Calculated properties

## TiVCl₄ (P2/m, No. 10)
r2SCAN+U+rVV10 results
calculated energy gap: 2.0 eV

## CaCo₄O₅ (R-3m, No. 166)
r2SCAN+U results
maximum on-site magnetic moment: 2.62 Bohr magnetons
saturation magnetic polarisation Js: 0.00 T
FM stabilisation energy against the most favourable competing order: -44.8 meV per magnetic atom

## Ba3InO3N (Pmn21)
r2SCAN+rVV10 results
volume per atom: 20 Å3/atom

## Co3FeO4(OH)4 (Cm)
r²SCAN results
B0: 183 GPa

## NiF₃ (nickel trifluoride) (P312, No. 149)
HSE results
magnetic moment: 0.0 Bohr magnetons per atom

## K4MnTe2Cl2 (P42/mmc)
r2SCAN+rVV10 results
maximum on-site magnetic moment: 4.26 Bohr magnetons
saturation magnetic polarisation Js: 0.00 T
FM stabilisation energy against the most favourable competing order: -151 meV per magnetic atom

## PbCl₂ (lead chloride) (Pca2₁, No. 29)
r2SCAN+rVV10 results
crystal density: 5.42 g cm⁻³
decomposition energy ΔEd (compound minus competing phases): 27 meV per atom
crystal binding energy relative to isolated atoms: 3.35 eV/atom
observed: PbCl2 (Pnma): cohesive energy = 2.7 eV per atom; PbCl2 (cotunnite, Pnma): density = 5.8 g/cm³ (298 K)

## NaLiO (P4/nmm, No. 129)
r2SCAN+rVV10 results
magnetic moment: 0.0 Bohr magnetons per atom

## ThNi₂H₄ (P6/mmm, No. 191)
r²SCAN results
remark: the magnetic order is undecided
magnetic moment: 0.1 Bohr magnetons per atom

## Ag₂HgSnS₄ (I-42m, No. 121)
GGA-PBE results
magnetic moment: 0.0 Bohr magnetons per atom

## Mn2FeIr5B2 (P4/mbm)
r²SCAN results
crystal density: 15.05 g cm⁻³
decomposition energy ΔEd (compound minus competing phases): -54 meV per atom
crystal binding energy relative to isolated atoms: 6.30 eV/atom
DOS at EF: 0.35 per eV per atom

## V₂FeB₂H (P4/mbm, No. 127)
r²SCAN results
magnetic moment: 0.0 Bohr magnetons per atom

## RbCoGe₂O₆ (P-31m, No. 162)
r2SCAN+rVV10 results
E_form: -1.8 eV/atom

## NaBiHf₂O₆ (Amm2, No. 38)
HSE results
calculated energy gap: 4.8 eV

## Ca₂CoTeO₆ (P2₁/c, No. 14)
r2SCAN+U results
E_form: -2.3 eV/atom

## Ba₂NiWO₆ (barium nickel tungstate) (I4/mmm, No. 139), NM calculation
r2SCAN+U results
volume per atom: 14 Å3/atom
observed: Ba2NiWO6 (Fm-3m): volume = 13.12 Å³/atom (diffraction)

## In2BrCl (Amm2)
HSEsol results
E_form: -0.8 eV/atom

## CoSbF6 (R-3)
r2SCAN+U results
magnetic moment: 0.3 Bohr magnetons per atom

## Rb₄Cu₄Br₇Cl₄ (P4/mmm, No. 123)
r2SCAN+rVV10 results
E_form: -1.2 eV/atom

## K₃Ag₄O₈ (Cmmm, No. 65)
r²SCAN results
volume per atom: 17 Å3/atom

## BeO (beryllium oxide) (P6₃mc, No. 186)
an optimally tuned hybrid results
calculated energy gap: 11.4 eV
observed: BeO (wurtzite, P63mc): band gap = 10.6 eV

## MnO₂ (manganese dioxide) (Pbca, No. 61)
r2SCAN+U results
magnetic moment: 0.0 Bohr magnetons per atom

## K₂Mo₃As₃ (P-6m2, No. 187)
GGA-PBE results
crystal density: 4.82 g cm⁻³
decomposition energy ΔEd (compound minus competing phases): -44 meV per atom
crystal binding energy relative to isolated atoms: 4.05 eV/atom
DOS at EF: 0.48 per eV per atom

## LaTeI (Pnma, No. 62)
GGA-PBE results
magnetic moment: 0.0 Bohr magnetons per atom